Relaxed structures from a DFT study of Gd on Sb's site in Sb2S3 (Pnma)

They can include metastable forms and reference structures, such as a clean host or a free molecule. Learned potentials proposed many of the starting structures, and made any amorphous part.

A periodic cell (GdS36Sb23, charge -2), relaxed in HSE06 with forces of up to 0.12 eV/Å left:
60
Lattice="0 0 -11.2231 0 -11.4668 0 -11.522 0 0" pbc="T T T"
Gd -11.52 -10.683 -10.909
Sb -9.691 -7.016 -10.579
Sb -1.816 -7.011 -10.552
Sb -5.744 -6.907 -10.302
S -5.746 -1.369 -10.254
S -9.75 -1.261 -10.313
S -1.785 -1.259 -10.263
S -9.587 -9.191 -9.447
S -5.758 -9.166 -9.396
S -1.918 -9.196 -9.438
Sb -7.186 -3.173 -9.369
Sb -4.326 -3.19 -9.332
Sb -11.514 -2.44 -9.153
S -11.507 -6.282 -8.762
S -7.669 -6.268 -8.691
S -3.83 -6.293 -8.674
S -7.688 -0.574 -7.362
S -11.505 -0.519 -7.383
S -3.89 -0.573 -7.32
Sb -11.496 -8.203 -7.159
Sb -3.827 -8.261 -7.119
Sb -7.655 -8.233 -7.139
S -9.634 -3.449 -6.452
S -1.86 -3.436 -6.484
S -5.8 -3.416 -6.422
S -5.732 -7.168 -5.87
S -9.591 -7.127 -5.91
S -1.881 -7.137 -5.915
Sb -9.542 -1.094 -5.788
Sb -5.801 -1.058 -5.742
Sb -2.056 -1.123 -5.73
Sb -7.727 -4.504 -4.838
Sb -3.821 -4.5 -4.843
Sb -0.012 -4.505 -4.796
S -0.014 -9.996 -4.481
S -7.695 -9.926 -4.497
S -3.842 -9.936 -4.493
S -3.813 -2.29 -3.802
S -7.704 -2.335 -3.711
S -11.518 -2.35 -3.626
Sb -9.627 -8.946 -3.188
Sb -5.776 -8.894 -3.225
Sb -1.919 -8.945 -3.191
S -5.727 -5.182 -3.098
S -9.581 -5.203 -3.012
S -1.967 -5.187 -3.025
Sb -5.761 -3.118 -1.787
S -9.573 -10.945 -1.725
S -5.758 -10.914 -1.747
S -1.949 -10.942 -1.721
Sb -9.677 -3.105 -1.717
Sb -1.86 -3.126 -1.644
S -7.689 -8.057 -0.975
S -3.822 -8.054 -0.968
S -11.516 -8.079 -0.882
S -7.579 -4.3 -0.38
S -3.891 -4.315 -0.338
S -0.015 -4.218 -0.303
Sb -7.707 -10.302 -0.017
Sb -3.815 -10.301 -0.021

A periodic cell (GdS36Sb23, charge +2), relaxed in DD-RSH-CAM:
60
Lattice="0 0 -11.2231 0 -11.4668 0 -11.522 0 0" pbc="T T T"
Sb -3.818 -10.18 -11.019
Gd -11.423 -10.841 -10.551
Sb -5.777 -6.934 -10.546
Sb -1.968 -6.958 -10.439
S -9.675 -1.557 -10.26
S -1.81 -1.492 -10.279
Sb -9.607 -6.967 -10.231
S -5.772 -1.484 -10.193
S -5.734 -9.126 -9.412
S -9.582 -9.224 -9.297
S -1.957 -9.184 -9.343
Sb -0.011 -2.651 -8.899
Sb -7.633 -2.524 -8.853
Sb -3.877 -2.497 -8.847
S -7.776 -6.283 -8.708
S -3.784 -6.249 -8.732
S -0.005 -6.281 -8.614
S -11.508 -0.546 -7.554
S -3.811 -0.453 -7.463
S -7.719 -0.477 -7.449
Sb -3.955 -8.278 -7.291
Sb -11.422 -8.288 -7.144
Sb -7.693 -8.275 -7.055
S -5.735 -3.304 -6.821
S -9.601 -3.39 -6.677
S -1.904 -3.388 -6.703
S -5.777 -7.105 -5.975
S -1.931 -7.213 -5.931
S -9.587 -7.193 -5.835
Sb -1.94 -1.151 -5.701
Sb -9.57 -1.15 -5.692
Sb -5.768 -1.106 -5.712
Sb -11.485 -4.482 -4.955
Sb -7.672 -4.52 -4.878
Sb -3.816 -4.505 -4.877
S -3.893 -10.059 -4.581
S -7.75 -9.969 -4.491
S -0.086 -10.028 -4.522
S -11.518 -2.258 -3.957
S -7.653 -2.219 -4.014
S -3.852 -2.207 -4.02
Sb -2.015 -8.639 -3.788
Sb -5.81 -8.96 -3.265
S -9.55 -5.159 -3.226
S -1.94 -5.152 -3.225
S -5.738 -5.119 -3.183
Sb -9.733 -9.043 -3.085
S -5.708 -10.933 -1.736
S -9.572 -11.059 -1.632
Sb -9.576 -3.205 -1.63
Sb -1.883 -3.216 -1.612
Sb -5.732 -3.189 -1.548
S -1.571 -10.334 -1.431
S -0.422 -8.652 -1.067
S -7.663 -8.078 -0.944
S -3.869 -7.965 -0.865
S -11.49 -4.368 -0.464
S -7.656 -4.311 -0.383
S -3.796 -4.305 -0.365
Sb -7.627 -10.392 -0.118

A periodic cell (GdS36Sb23), relaxed in DD-RSH-CAM:
60
Lattice="0 0 -11.2231 0 -11.4668 0 -11.522 0 0" pbc="T T T"
Gd -0.009 -10.625 -10.904
Sb -9.679 -7.023 -10.595
Sb -1.847 -7.024 -10.578
Sb -5.754 -6.896 -10.366
S -9.73 -1.401 -10.215
S -1.826 -1.413 -10.215
S -5.783 -1.465 -10.13
S -9.583 -9.202 -9.452
S -5.764 -9.158 -9.457
S -1.938 -9.201 -9.444
Sb -0.015 -2.551 -8.9
S -11.519 -6.28 -8.798
Sb -7.676 -2.475 -8.82
Sb -3.887 -2.479 -8.807
S -3.841 -6.252 -8.735
S -7.673 -6.235 -8.747
S -7.738 -0.46 -7.386
S -3.81 -0.461 -7.385
S -0.01 -0.543 -7.399
Sb -11.506 -8.187 -7.184
Sb -7.661 -8.18 -7.205
Sb -3.838 -8.202 -7.186
S -5.769 -3.308 -6.8
S -9.606 -3.394 -6.611
S -1.919 -3.392 -6.621
S -5.742 -7.167 -5.88
S -9.594 -7.128 -5.924
S -1.899 -7.134 -5.927
Sb -5.777 -1.118 -5.661
Sb -9.622 -1.139 -5.622
Sb -1.928 -1.144 -5.619
Sb -11.511 -4.514 -4.931
Sb -7.695 -4.535 -4.849
Sb -3.808 -4.543 -4.845
S -0.017 -10.07 -4.528
S -7.7 -10.025 -4.544
S -3.848 -10.025 -4.544
S -7.649 -2.254 -3.951
S -3.88 -2.255 -3.958
S -0.004 -2.279 -3.916
Sb -5.779 -8.966 -3.298
Sb -9.627 -9.045 -3.203
Sb -1.927 -9.044 -3.209
S -9.564 -5.153 -3.174
S -1.942 -5.156 -3.174
S -5.752 -5.145 -3.138
S -5.765 -10.957 -1.759
S -9.585 -11.027 -1.706
S -1.952 -11.024 -1.708
Sb -9.575 -3.174 -1.606
Sb -5.742 -3.183 -1.567
Sb -1.911 -3.176 -1.603
S -7.702 -8.085 -1.021
S -3.829 -8.083 -1.013
S 0.001 -8.11 -0.925
S -11.501 -4.289 -0.404
S -7.673 -4.26 -0.347
S -3.808 -4.262 -0.346
Sb -7.685 -10.315 -0.036
Sb -3.858 -10.318 -0.043

A periodic cell (GdS36Sb23, charge -1, net moment 1 μB), relaxed in DD-RSH-CAM:
60
Lattice="0 0 -11.2231 0 -11.4668 0 -11.522 0 0" pbc="T T T"
Gd -0.103 -10.565 -10.983
Sb -9.749 -6.976 -10.616
Sb -1.91 -6.988 -10.595
S -9.988 -1.244 -10.451
Sb -5.81 -6.867 -10.382
S -5.715 -1.406 -10.157
S -1.918 -1.392 -10.19
S -9.641 -9.186 -9.507
S -1.987 -9.165 -9.46
S -5.811 -9.138 -9.49
Sb -11.514 -2.498 -9.031
Sb -7.501 -2.599 -8.881
Sb -3.862 -2.46 -8.872
S -0.031 -6.269 -8.811
S -7.711 -6.221 -8.756
S -3.886 -6.24 -8.744
S -11.474 -0.554 -7.39
S -7.577 -0.594 -7.357
S -3.797 -0.504 -7.338
Sb -7.689 -8.177 -7.228
Sb -3.868 -8.201 -7.208
Sb -0.015 -8.196 -7.215
S -9.535 -3.445 -6.591
S -1.88 -3.429 -6.577
S -5.638 -3.414 -6.547
S -9.621 -7.123 -5.96
S -1.921 -7.131 -5.962
S -5.773 -7.147 -5.91
Sb -9.497 -1.181 -5.665
Sb -5.685 -1.167 -5.577
Sb -1.813 -1.178 -5.624
Sb -11.455 -4.525 -4.884
Sb -7.657 -4.536 -4.81
Sb -3.798 -4.528 -4.846
S -7.728 -9.978 -4.571
S -3.886 -9.976 -4.578
S -0.045 -10.025 -4.551
S -11.465 -2.274 -3.906
S -7.633 -2.265 -3.882
S -3.752 -2.303 -3.803
Sb -9.652 -8.959 -3.257
Sb -5.811 -8.921 -3.322
Sb -1.964 -9.007 -3.246
S -5.724 -5.162 -3.088
S -1.843 -5.186 -3.117
S -9.545 -5.147 -3.118
S -2.027 -11.002 -1.766
S -9.636 -10.94 -1.769
S -5.812 -10.922 -1.794
Sb -1.874 -3.194 -1.653
Sb -5.701 -3.171 -1.585
Sb -9.579 -3.14 -1.553
S -7.734 -8.048 -1.047
S -3.87 -8.043 -1.035
S -0.049 -8.028 -0.972
S -11.446 -4.28 -0.315
S -7.648 -4.208 -0.311
S -3.777 -4.233 -0.334
Sb -7.785 -10.279 -0.063
Sb -3.945 -10.29 -0.087

A periodic cell (GdS36Sb23, charge -2), relaxed in DD-RSH-CAM:
60
Lattice="0 0 -11.2231 0 -11.4668 0 -11.522 0 0" pbc="T T T"
Gd -0.209 -10.516 -11.072
S -10.064 -1.108 -10.756
Sb -9.804 -6.974 -10.695
Sb -1.984 -6.978 -10.64
Sb -5.857 -6.871 -10.424
S -2.049 -1.308 -10.345
S -5.848 -1.49 -10.087
S -9.71 -9.188 -9.594
S -2.038 -9.158 -9.503
S -5.861 -9.121 -9.501
Sb -10.842 -2.608 -9.021
Sb -3.824 -2.424 -9.041
S -0.062 -6.268 -8.862
S -7.775 -6.234 -8.802
S -3.931 -6.23 -8.778
Sb -7.821 -2.85 -8.589
S -11.255 -0.67 -7.374
S -7.662 -0.685 -7.365
Sb -7.721 -8.178 -7.256
Sb -3.909 -8.204 -7.266
Sb -0.04 -8.182 -7.254
S -3.729 -0.528 -7.335
S -5.608 -3.49 -6.47
S -1.814 -3.53 -6.518
S -9.404 -3.502 -6.359
S -9.654 -7.096 -6.012
S -5.808 -7.129 -5.963
S -1.948 -7.121 -6.01
Sb -1.736 -1.261 -5.676
Sb -9.433 -1.166 -5.58
Sb -5.545 -1.237 -5.577
Sb -3.734 -4.517 -4.776
Sb -7.541 -4.575 -4.667
Sb -0.004 -4.586 -4.708
S -0.081 -9.975 -4.593
S -7.768 -9.925 -4.62
S -3.927 -9.943 -4.626
S -11.448 -2.299 -3.835
S -3.722 -2.235 -3.84
S -7.508 -2.318 -3.714
Sb -9.688 -8.869 -3.331
Sb -5.846 -8.899 -3.342
Sb -2.014 -8.943 -3.308
S -9.51 -5.227 -3.036
S -1.845 -5.13 -2.992
S -5.603 -5.14 -2.94
S -5.859 -10.925 -1.861
S -9.697 -10.845 -1.852
S -2.085 -10.948 -1.844
Sb -9.525 -3.142 -1.632
Sb -5.689 -3.093 -1.456
Sb -1.818 -3.061 -1.399
S -7.766 -8.028 -1.089
S -3.918 -8.04 -1.071
S -0.111 -7.988 -1.031
S -11.373 -4.264 -0.29
S -7.643 -4.161 -0.269
S -3.709 -4.229 -0.233
Sb -7.876 -10.283 -0.117
Sb -3.988 -10.33 -0.139

A periodic cell (GdS36Sb23, charge -2), relaxed in DD-RSH-CAM:
60
Lattice="0 0 -11.2231 0 -11.4668 0 -11.522 0 0" pbc="T T T"
Gd -11.521 -10.679 -10.909
Sb -9.686 -7.007 -10.571
Sb -1.817 -7.002 -10.546
Sb -5.742 -6.898 -10.314
S -5.747 -1.381 -10.263
S -9.755 -1.263 -10.317
S -1.783 -1.263 -10.268
S -9.58 -9.189 -9.438
S -5.758 -9.163 -9.401
S -1.924 -9.193 -9.429
Sb -7.208 -3.162 -9.37
Sb -4.307 -3.18 -9.327
Sb -11.515 -2.456 -9.156
S -11.507 -6.279 -8.758
S -7.674 -6.265 -8.697
S -3.824 -6.291 -8.678
S -7.679 -0.59 -7.365
S -11.511 -0.516 -7.393
S -3.899 -0.581 -7.331
Sb -11.495 -8.205 -7.153
Sb -3.826 -8.26 -7.117
Sb -7.654 -8.23 -7.137
S -1.866 -3.443 -6.484
S -9.629 -3.459 -6.447
S -5.8 -3.415 -6.434
S -5.73 -7.166 -5.866
S -9.588 -7.125 -5.905
S -1.881 -7.135 -5.911
Sb -9.548 -1.097 -5.788
Sb -5.797 -1.052 -5.727
Sb -2.054 -1.121 -5.735
Sb -7.719 -4.511 -4.827
Sb -3.828 -4.507 -4.837
Sb -0.013 -4.51 -4.788
S -0.014 -9.993 -4.485
S -7.696 -9.923 -4.506
S -3.841 -9.934 -4.501
S -3.815 -2.291 -3.801
S -7.707 -2.331 -3.715
S -11.519 -2.343 -3.639
Sb -9.629 -8.943 -3.188
Sb -5.776 -8.897 -3.231
Sb -1.918 -8.942 -3.192
S -5.729 -5.196 -3.091
S -9.579 -5.202 -3.01
S -1.97 -5.187 -3.023
Sb -5.76 -3.125 -1.787
S -9.567 -10.951 -1.733
S -5.756 -10.914 -1.743
S -1.957 -10.947 -1.729
Sb -9.671 -3.1 -1.709
Sb -1.859 -3.122 -1.643
S -7.684 -8.057 -0.975
S -3.826 -8.054 -0.966
S -11.514 -8.076 -0.89
S -7.583 -4.292 -0.378
S -3.894 -4.302 -0.336
S -0.014 -4.217 -0.299
Sb -7.708 -10.309 -0.012
Sb -3.813 -10.307 -0.014
